First-principles data

Q: What does r²SCAN+D3(BJ)-ATM give for Ta3MoW4 (space group Cmmm)?
A: The volume is 16 Å³ per atom.

Task: estimate the r²SCAN+SOC result for Ta4SiC2As (space group P-6m2).
Answer: volume 14 Å³ per atom

Q: What does PBEsol give for K2MgSiTe4 (space group I-4)?
A: The volume is 36 Å³ per atom.

Q: What does r²SCAN-L give for ordered In0.25Ga0.5Al0.25As (space group P-42m)?
A: The volume is 24 Å³ per atom.

Task: estimate the HSE06 result for Ba3Sr3P3ICl2 (space group Cm) ((001)-plane biaxial strain: -1.2%).
Answer: volume 34 Å³ per atom

Task: estimate the r²SCAN+rVV10 result for HfZr2Ru3Fe3Si3 (space group Imm2).
Answer: volume 14 Å³ per atom

Q: What does PET-OMat-S (machine-learned potential) give for ZrVAg (space group P4/nmm) (pressurized to 7.5 GPa)?
A: The volume is 17 Å³ per atom.

Task: estimate the PET-MAD-S 1.6 (machine-learned potential) result for ordered Ti0.75Hf0.25 (space group P63/mmc).
Answer: volume 19 Å³ per atom

Q: What does PBEsol give for C40 TiSi2 (space group P6222)?
A: The volume is 14 Å³ per atom.
When TiSi2 (Fddd) is measured, the volume is 14.14 Å³/atom (diffraction).

Q: What does vdW-DF3-opt2 give for ordered Al0.5Ga0.5N (space group Cmmm)?
A: The volume is 12 Å³ per atom.

Task: estimate the r2SCAN result for D03-ordered triiron aluminide ((001)-plane biaxial strain: +1%).
Answer: volume 12 Å³ per atom

Q: What does HSE06 give for CdZn5STe3Se2 (space group Cm)?
A: The volume is 26 Å³ per atom.

Task: estimate the r2SCAN result for disilicon dinitride oxide (space group Cc).
Answer: volume 11 Å³ per atom
Measurements on Si2N2O (Cmc21) find a volume of 11.81 Å³/atom (diffraction).

Task: estimate the PET-OMat-S (machine-learned potential) result for Hf3P4 (space group I-43d).
Answer: volume 17 Å³ per atom

Q: What does HSE06 give for Mg2GeZn2O5 (space group R3m)?
A: The volume is 13 Å³ per atom.

Task: estimate the r²SCAN+D3(BJ)-ATM result for HfNb2Si2C5 (space group P3m1).
Answer: volume 13 Å³ per atom

Task: estimate the r2SCAN result for ScZr2MgN (space group P4/mmm) ((001)-plane biaxial strain: +2.4%).
Answer: volume 19 Å³ per atom

Q: What does TM give for TaNiSi (space group F-43m) ((001)-plane biaxial strain: +1%)?
A: The volume is 15 Å³ per atom.

Task: estimate the PET-OMAD-S (machine-learned potential) result for AlGeSb (space group R-3m).
Answer: volume 28 Å³ per atom

Q: What does rMS-RPBEl give for AsTe2 (space group P-3m1)?
A: The volume is 27 Å³ per atom.

Q: What does MACE-MPA-0 (machine-learned potential) give for TiNb2Mn (space group Immm)?
A: The volume is 16 Å³ per atom.

Q: What does PBEsol give for Ta2CN (space group P3m1) ((0001)-plane biaxial strain: -3%)?
A: The volume is 13 Å³ per atom.

Q: What does PET-OMAD-S (machine-learned potential) give for W2IrRh (space group P4/mmm)?
A: The volume is 15 Å³ per atom.

Task: estimate the r²SCAN+D3(BJ) result for In3Te4 (space group R-3m) ((0001)-plane biaxial strain: -1%).
Answer: volume 31 Å³ per atom